Computed values

formula; symmetry; case; method; remark; result; measured
rock-salt SnSe; Fm-3m; -; DFT (PBEsol); -; "cell parameter a 5.956 Å; mass per unit volume 6.214 g/cm^3; mean nearest-neighbour distance 2.978 Å; average bond length from Sn to its 6 closest atoms 2.978 Å"; "a = 6.02 Å (halite, 298 K); SnSe (Pnma): density = 6.13 g/cm³"
SnGe7Si4; P3m1; As substituting for Si (site 4 of 4), 1 in 12; DFT (PBEsol); -; "cell parameter a 4.030 Å; lattice constant c 19.64 Å; mean dopant-site bond length (CN = 4) 2.521 Å; volume change per atom 1.024 %"; -
rhombohedral InGaO3; R32; -; DFT (r2SCAN); -; "cell parameter a 5.279 Å; lattice constant c 13.94 Å"; -
KAuC2N2; R-3; Sr substituting for K (site 1 of 2), 1 in 6; DFT (PBE); -; "cell parameter a 7.371 Å; lattice constant c 26.42 Å; mean dopant-site bond length (CN = 6) 2.632 Å; volume change per atom -4.553 %"; -
tetragonal TaScO4; I41md; Ta-site W, sublattice concentration 1/6; DFT (PBEsol); -; "cell parameter a 6.722 Å; lattice constant c 6.261 Å; mean dopant-site bond length (CN = 6) 1.973 Å; volume change per atom -0.295 %"; -
cubic TiSr2GeO6; Fm-3m; O-site N, sublattice concentration 1/24; DFT (PBEsol); -; "cell parameter a 7.703 Å; mean dopant-site bond length (CN = 2) 1.904 Å; volume change per atom 0.578 %"; -
orthorhombic Ga; Cmce; Si substitutional, sublattice concentration 1/32; DFT (PBEsol); doubtful: the k-mesh, or the interpolation on it, may be too coarse; "cell parameter a 4.595 Å; b-axis lattice constant 7.577 Å; lattice constant c 4.448 Å"; -
tetragonal CuCd3Th8; P422; Cd-site Ga (site 3 of 3), sublattice concentration 1/6; DFT (r2SCAN); -; "cell parameter a 7.799 Å; lattice constant c 5.603 Å; mean dopant-site bond length (CN = 2) 2.775 Å; volume change per atom -0.912 %"; -
orthorhombic Ag2O; Cmme; Ag-site Pb (site 1 of 2), 1-in-16 doping, with +1.6% equibiaxial strain parallel to (110); DFT (PBEsol); -; "cell parameter a 6.700 Å; b-axis lattice constant 6.758 Å; lattice constant c 4.807 Å; mean dopant-site bond length (CN = 2) 2.351 Å; volume change per atom 2.985 %"; -
rhombohedral ordered Mg0.8Zn0.2O; R-3m; Zn-site Al, sublattice concentration 1/4; DFT (PBE); -; "cell parameter a 3.028 Å; lattice constant c 36.91 Å; mean dopant-site bond length (CN = 6) 2.011 Å; volume change per atom 0.681 %"; -
Ti6CN5; P2/m; Mo substituting for Ti (site 2 of 4), 1 in 12; DFT (PBE); -; "cell parameter a 4.264 Å; b-axis lattice constant 4.264 Å; lattice constant c 6.752 Å; mean dopant-site bond length (CN = 6) 2.177 Å; volume change per atom 0.407 %"; -
trigonal ordered Ga0.75Al0.25As; P3m1; -; DFT (PBE); -; "cell parameter a 4.063 Å; lattice constant c 13.36 Å"; -
cubic Mg2Pt; Fm-3m; Mg-site Cd, sublattice concentration 1/16; DFT (PBE); -; "cell parameter a 6.291 Å; mean dopant-site bond length (CN = 4) 2.769 Å; volume change per atom 0.620 %"; -
rhombohedral ordered Sc0.4In0.2Al0.4N; R3m; -; DFT (LDA); -; "cell parameter a 3.060 Å; lattice constant c 37.20 Å"; -
tetragonal Pd2SrAs2; I4/mmm; As-site Ge, sublattice concentration 1/10; DFT (r2SCAN); -; "cell parameter a 4.403 Å; lattice constant c 10.28 Å; mean dopant-site bond length (CN = 5) 2.505 Å; volume change per atom 0.036 %"; -
MnCo3; R-3m; -; DFT (PBEsol); -; "cell parameter a 7.882 Å; lattice constant c 2.427 Å; mass per unit volume 8.840 g/cm^3; mean nearest-neighbour distance 2.415 Å; average bond length from Co to its 8 closest atoms 2.418 Å"; -
monoclinic Sc3Y2N5; C2/m; -; DFT (r2SCAN); -; "cell parameter a 10.95 Å; b-axis lattice constant 3.309 Å; lattice constant c 8.118 Å"; -
AlBN2; -; 2D form; DFT (PBE); -; "cell parameter a 2.815 Å; mean nearest-neighbour distance 1.539 Å; vertical height h between the lowest and highest atoms 0.000 Å; average bond length from B to its 3 closest atoms 1.513 Å; average bond length from Al to its 3 closest atoms 1.764 Å"; -
orthorhombic SnS; Pnma; -; DFT (PBEsol); -; "cell parameter a 11.14 Å; b-axis lattice constant 3.988 Å; lattice constant c 4.229 Å; mass per unit volume 5.332 g/cm^3; mean nearest-neighbour distance 2.625 Å; min. internuclear distance 2.625 Å"; a = 3.98, b = 4.33, c = 11.18 Å (orthorhombic layered, on the paper's own axes), density = 5.22 g/cm³ (herzenbergite)
BaMo6S8; R-3; Bi substituting for Mo, 16.7% Bi; DFT (r2SCAN); -; "cell parameter a 9.495 Å; lattice constant c 12.62 Å; mean dopant-site bond length (CN = 9) 3.200 Å; volume change per atom 12.24 %"; -
orthorhombic Al2GaP2As; Imm2; -; DFT (PBEsol); -; "cell parameter a 3.916 Å; b-axis lattice constant 11.73 Å; lattice constant c 5.526 Å"; -
cubic Cu4OS; P-43m; -; DFT (PBEsol); -; "cell parameter a 4.541 Å; mass per unit volume 5.361 g/cm^3; mean nearest-neighbour distance 1.880 Å; min. internuclear distance 1.837 Å"; -
monoclinic ordered Ba0.5Ca0.5WO4; C2; O-site Cl (site 2 of 2), sublattice concentration 1/16; DFT (PBE); -; "cell parameter a 7.967 Å; b-axis lattice constant 12.26 Å; lattice constant c 5.725 Å; average nearest-neighbor distance at the doped site 2.441 Å; volume change per atom 5.518 %"; -
trigonal ordered Mg0.25Zn0.75O; P3m1; Zn-site In (site 1 of 3), dopant: In, 8.33%; DFT (PBE); -; "cell parameter a 3.318 Å; lattice constant c 10.63 Å; mean dopant-site bond length (CN = 4) 2.117 Å; volume change per atom 2.630 %"; -